Simulation summary

PtHg₂ (P4/mmm, #123) / r2SCAN+D4 / formation energy per atom: -0.10 eV/atom; vs observed: formation enthalpy = -44.4 kJ/mol (quoted)